Computed values

Calculations on tetragonal Y2AuO2 [I4/mmm] with MS0 yield a mean atomic volume of 17.8 Å3/atom.
Calculations on Al2GaB2P5 [Cm] (+3% uniaxial strain along [010]) with vdW-DF3-opt1 yield a mean atomic volume of 16.9 Å3/atom.
With HISS, we obtain for orthorhombic Cs2Na2HfTe4 [C222] a mean atomic volume of 45.1 Å3/atom.
Calculations on MgAg2Zn3 [P6/mmm] with rev-vdW-DF2 yield a mean atomic volume of 17.3 Å3/atom.
With SevenNet-l3i5 (machine-learned potential), we obtain for triclinic CuCd2As2O8 [P-1] a mean atomic volume of 14.6 Å3/atom.
Calculations on rhombohedral ZnCP2 [R-3m] with DFT-PBEsol yield a mean atomic volume of 17.8 Å3/atom.
With PET-OMat-S (machine-learned potential), we obtain for tetragonal LiCd2GaS4 [I-42m] (+3% (001) biaxial strain) a mean atomic volume of 23.8 Å3/atom.
Calculations on rhombohedral AgYTe2 [R3m] with MS0 yield a mean atomic volume of 36.9 Å3/atom.
With PET-MAD-S 1.6 (machine-learned potential), we obtain for zincite (zinc(II) oxide) (-0.75% (10-10) biaxial strain) a mean atomic volume of 11.7 Å3/atom. Measurements on unstrained ZnO (P63mc) find a volume of 11.90 Å³/atom (293 K, diffraction).
With HSE06+D3(BJ), we obtain for monoclinic Y2AsPSe8 [C2] a mean atomic volume of 25.0 Å3/atom.
Calculations on tetragonal MgHfZrZn [P4mm] with DFT (r2SCAN) yield a mean atomic volume of 20.4 Å3/atom.
With PET-OMAD-S (machine-learned potential), we obtain for tetragonal ZnZrBi [P4/nmm] a mean atomic volume of 22.0 Å3/atom.
Calculations on ScZrW4 [F-43m] with DFT-PBEsol yield a mean atomic volume of 18.0 Å3/atom.
With DFT (r2SCAN), we obtain for tetragonal In4N2PAs [I-4] (+1.5% (001) biaxial strain) a mean atomic volume of 20.8 Å3/atom.
Calculations on SrCa5O6 [C2/m] with HSE12+SOC yield a mean atomic volume of 14.3 Å3/atom.
With hybrid DFT (HSE06), we obtain for Rb2NaP [P63/mmc] (-0.75% biaxial strain in the (0001) plane) a mean atomic volume of 34.0 Å3/atom.